DFT results

## Tl$_{2}$Pb$_{2}$O$_{3}$ (I2$_{1}$3)
DFT (r2SCAN) results
shear modulus: 3 GPa
Young's modulus: 7 GPa

## bismuth disulfide (C2/m)
hybrid DFT (HSE06) results
calculated band gap: 1.46 eV
lab value: BiS2 (monoclinic high-pressure phase, C2/m): band gap = 1.1 eV (powder, UV-Vis-NIR spectroscopy)

## SnGeSi$_{2}$ (114) (I-42d)
DFT (r2SCAN) results
remark: may be polar
surface energy: 1.18 J/m²

## tribarium silicate (Pa-3)
r²SCAN0 results
net moment: 0.00 μB per atom

## Na7SrMgPd (P4mm), (110) surface
DFT (r2SCAN) results
surface energy: 0.29 J/m²

## L12 lanthanum tristannide (Pm-3m)
linear response in r²SCAN results
electron-phonon coupling λ: 1.11
lab value: electron–phonon coupling constant = 0.8 (by McMillan's formula, experimental value quoted from Toxen et al.)

## YSiF (Cmcm)
vdW-DF-cx results
net moment: 0.00 μB per atom

## HfTa$_{2}$ReOsB$_{2}$ (110) (Amm2)
DFT (r2SCAN) results
work function: 4.68 eV

## Rb$_{2}$ZnAlAs$_{2}$Br (Cmme)
DFT (r2SCAN) results
lattice thermal conductivity along a at 300 K by the Boltzmann equation in r2SCAN: 1.58 W/(m K)
lattice thermal conductivity along b at 300 K by the Boltzmann equation in r2SCAN: 0.50 W/(m K)
lattice thermal conductivity along c at 300 K by the Boltzmann equation in r2SCAN: 1.37 W/(m K)
free path beyond which half of the heat is carried at 300 K by the Boltzmann equation in r2SCAN: 5.5 nm
mean lattice thermal conductivity with one isotope of each element at 300 K by the Boltzmann equation in r2SCAN: 1.16 W/(m K)
share of the heat-carrying phonons' scattering that is by four-phonon collisions in r2SCAN at 300 K: 21 %

## CoFe3S4 (P-42m), double counting: fixed, bands: r2scan, kelvin: 600, wavelength: 5000
r²SCAN+DMFT at 600 K with no U on the anions and a fixed double counting, paramagnetic, from the conductivity under 0.5 eV results
remark: as a metal, which may be false
plasma energy of the conductivity under 0.5 eV by DMFT: 2.63 eV

## MoTc (01-14) (P-3m1)
r²SCAN+rVV10 results
surface energy: 3.32 J/m²

## Ta$_{9}$Fe$_{21}$Al$_{10}$ (P4/m)
DFT (r2SCAN) results
remark: the magnetic order is undecided
largest atomic moment: 2.82 μB
magnetisation: 0.07 T
size of the spin polarisation at Fermi level: 100 %
lead of parallel spins over the best other order: 1 meV per magnetic atom

## Zr3O4 (Pmm2)
DFT (r2SCAN) results
net moment: 0.00 μB per atom

## PtWO4 (Cmmm)
a learned potential, on a structure that the potential relaxed and DFT didn't results
volume by a learned potential, on a structure that it relaxed and DFT didn't: 13.81 Å³ per atom
formation energy by a learned potential, on a structure that it relaxed and DFT didn't: -1.355 eV per atom
energy above rivals by a learned potential, on a structure that it relaxed and DFT didn't: 269 meV per atom

## PdIn (P6/mmm)
r²SCAN+rVV10 results
volume: 20.0 Å³ per atom

## Cs$_{6}$Ni$_{3}$As$_{2}$P$_{4}$ (Cmcm)
DFT (r2SCAN) results
volume: 30.9 Å³ per atom